Calculated properties

| compound | symmetry | case | experiment | method | remark | result |
|---|---|---|---|---|---|---|
| PbSb2O6-type CaSb2O6 | - | N substitutional on O, 4.17% N doping | - | PBE | - | M_tot per cell 1 μ_B; maximum local spin moment 0.672 μ_B |
| rock salt InSe | - | - | InSe (phase not stated): band gap 1.3 eV (298 K, direct, bulk) | SCAN | - | theoretical energy band gap 0.00 eV |
| BSb | - | thin (110)-oriented layer, approx. thickness 8 Å, P instead of the outermost Sb | - | HSE06 | - | ionisation energy 5.23 eV |
| HfZrO4 | P-4m2 | N substitutional on O (10-fold site), 12.5% N doping | - | WC | - | M_tot per cell 1 μ_B; maximum local spin moment 0.540 μ_B |
| ZrSnS4 | P2/m | 2D sheet, 1L | - | HSE06 | - | electron affinity χ 6.06 eV |
| cubic CdF2 | - | - | formation enthalpy -700.4 kJ/mol (298 K, fluorine bomb calorimetry) | r²SCAN | - | formation enthalpy -2.49 eV/atom |
| half-Heusler ScPtSb | - | neutral Sc vacancy, 24-atom simulation cell, with respect to the elemental phases | - | revPBE | doubtful: it includes the strain energy of another functional's geometry | energy of formation 3.53 eV |
| Sb4Se3Te3 | Cm | - | - | PBE+D3(BJ) | doubtful: the gap is so narrow that the bands may be crossed or inverted | theoretical minimum direct energy gap 0.073 eV |
| Li4Mg3Cd | R-3m | Zn substitutional on Mg (8-fold site), 1 out of 12 | - | r²SCAN | - | substitution energy E_sub -0.08 eV |
| HCdOCl | P63mc | (11-20) surface, 7.3 Å film | - | r²SCAN | - | ionisation energy 7.44 eV |
| wurtzite GaN (10-10) surface | P63mc | 11.2 Å thick film | electron affinity 4.06 eV ((10-10) face, scanning tunnelling spectroscopy in vacuum) | PBE | - | electron affinity χ 4.19 eV |
| FeB-type TiSi (001) surface | Pnma | 5.0 Å thick film | - | PBE | - | DOS within ~0.2 eV of E_F 1.253 states/eV per atom |